Simulation summary

r2SCAN meta-GGA gives HfO<sub>2</sub> (hafnium oxide) [Pbcn, no. 60] a shear modulus G of 83 GPa and an E of 217 GPa. When HfO2 (P21/c) is measured, the shear modulus is 109.2 GPa (powder, sonic resonance at room temperature). When HfO2 (monoclinic, P21/c) is measured, the Young's modulus is 246 GPa (ceramic, 298 K).

r2SCAN meta-GGA predicts that InNb<sub>6</sub>N<sub>3</sub> (indium niobium nitride) [P6<sub>3</sub>/mmc, no. 194] has a shear modulus G of 95 GPa and an E of 248 GPa.

r2SCAN meta-GGA gives Ge5 Mg2 N8 [P2<sub>1</sub>/m, no. 11] a shear modulus G of 84 GPa and an E of 212 GPa.

r2SCAN meta-GGA gives ZrBeSi (zirconium beryllium silicide) [P6<sub>3</sub>/mmc, no. 194] a shear modulus G of 123 GPa and an E of 287 GPa.

r2SCAN meta-GGA gives B2 VTc a shear modulus G of 137 GPa and an E of 352 GPa.

r2SCAN+rVV10 gives intermetallic Hf<sub>3</sub>NbRe<sub>3</sub>Os [P4mm, no. 99] a shear modulus G of 115 GPa and an E of 298 GPa.

GGA-PBEsol predicts that As2 Au1 Pt9 Se6 [P1, no. 1] has a shear modulus G of 46 GPa and an E of 126 GPa.

r2SCAN+rVV10 predicts that Sr<sub>2</sub>CaP<sub>2</sub> (strontium calcium phosphide) [Cmc2<sub>1</sub>, no. 36] has a shear modulus G of 23 GPa and an E of 59 GPa.

r2SCAN+rVV10 gives TaV<sub>3</sub>O<sub>10</sub> (tantalum vanadium oxide) [P4/n, no. 85] a shear modulus G of 45 GPa and an E of 104 GPa.

r2SCAN meta-GGA gives BaOs<sub>2</sub>Ir<sub>2</sub>B<sub>4</sub> (barium osmium iridium boride) [P-4, no. 81] a shear modulus G of 121 GPa and an E of 310 GPa.

r2SCAN meta-GGA predicts that intermetallic FeZn [P4/mmm, no. 123] has a shear modulus G of 55 GPa and an E of 147 GPa.

r2SCAN meta-GGA predicts that VReB<sub>2</sub> (vanadium rhenium boride) [Amm2, no. 38] has a shear modulus G of 220 GPa and an E of 542 GPa.

r2SCAN meta-GGA predicts that La<sub>2</sub>AcTa<sub>3</sub>O<sub>12</sub> (lanthanum actinium tantalum oxide) [Cmc2<sub>1</sub>, no. 36] has a shear modulus G of 71 GPa and an E of 182 GPa.

r2SCAN meta-GGA gives TiGe7O16 [P2/m] a shear modulus G of 145 GPa and an E of 364 GPa.

r2SCAN meta-GGA predicts that LiPtSb (lithium platinum antimonide) [P6<sub>3</sub>/mmc, no. 194] has a shear modulus G of 25 GPa and an E of 70 GPa.

r2SCAN meta-GGA predicts that beta-Bi<sub>2</sub>O<sub>3</sub> has a shear modulus G of 30 GPa and an E of 71 GPa. In experiments on Bi2O3 (β (tetragonal)), the Young's modulus is 90 GPa (490 nm film on fused quartz, (021) oriented, nanoindentation).

r2SCAN meta-GGA gives Pa<sub>3</sub>Rh<sub>3</sub>Sb<sub>4</sub> (protactinium rhodium antimonide) [R3m, no. 160] a shear modulus G of 30 GPa and an E of 81 GPa.

r2SCAN+U gives Pt<sub>2</sub>VO<sub>6</sub> (platinum vanadium oxide) [C2/m, no. 12] a shear modulus G of 76 GPa and an E of 202 GPa.

GGA-PBEsol predicts that Ge1 Sb1 Ta1 [P4/nmm, no. 129] has a shear modulus G of 89 GPa and an E of 220 GPa.

r2SCAN meta-GGA predicts that Fe2Pd6Cu [Fmmm] has a shear modulus G of 54 GPa and an E of 147 GPa.

r2SCAN meta-GGA predicts that Zr<sub>3</sub>TiBe<sub>2</sub>B<sub>6</sub> (zirconium titanium beryllium boride) [P6/mmm, no. 191] has a shear modulus G of 205 GPa and an E of 462 GPa.

r2SCAN meta-GGA gives Bi<sub>2</sub>Ti<sub>2</sub>O<sub>7</sub> (bismuth titanium oxide) [P3<sub>1</sub>, no. 144] a shear modulus G of 39 GPa and an E of 104 GPa.

r2SCAN meta-GGA gives As1 B2 O6 Rb1 [I-42d, no. 122] a shear modulus G of 53 GPa and an E of 130 GPa.

r2SCAN+rVV10 gives MgTe (magnesium telluride) [P6<sub>3</sub>/mmc, no. 194] a shear modulus G of 30 GPa and an E of 75 GPa.

r2SCAN meta-GGA predicts that Br4 F10 H4 Si3 Y4 [P-1, no. 2] has a shear modulus G of 9 GPa and an E of 23 GPa.

r2SCAN meta-GGA gives WFeB [Pnma] a shear modulus G of 178 GPa and an E of 441 GPa.

r2SCAN+rVV10 gives GaAs<sub>5</sub> (gallium arsenide) [Pbam, no. 55] a shear modulus G of 16 GPa and an E of 40 GPa.

r2SCAN meta-GGA predicts that HfZrAl<sub>5</sub>Si (hafnium zirconium aluminum silicide) [Pmm2, no. 25] has a shear modulus G of 101 GPa and an E of 235 GPa.

r2SCAN+rVV10 gives YAl3(BO3)3(OH)3 [Cc] a shear modulus G of 82 GPa and an E of 213 GPa.

r2SCAN+rVV10 predicts that CuMg2InTe4 [I-42m] has a shear modulus G of 16 GPa and an E of 44 GPa.

r2SCAN meta-GGA predicts that Ga1 La1 O6 Sn1 Sr1 [P2<sub>1</sub>, no. 4] has a shear modulus G of 82 GPa and an E of 211 GPa.

r2SCAN meta-GGA gives Ga<sub>2</sub>MoN<sub>4</sub> (gallium molybdenum nitride) [R-3, no. 148] a shear modulus G of 53 GPa and an E of 143 GPa.